Calculated properties

Sr4MnCuO6 in C2/m by CHGNet 0.3.0 (machine-learned potential) => V/N 15.2 Å³ per atom
rubidium tellurite in P321, -1.5% biaxial strain parallel to (0001) by r2SCAN => V/N 22.5 Å³ per atom [expt.: unstrained Rb2TeO3 (C2/m): volume = 22.73 Å³/atom (diffraction)]
Si7C in Amm2, -1% biaxial strain parallel to (010) by GFN1-xTB (tight binding) => V/N 18.8 Å³ per atom
RbCsGaF5 in Pmmm by r2SCAN => V/N 20.1 Å³ per atom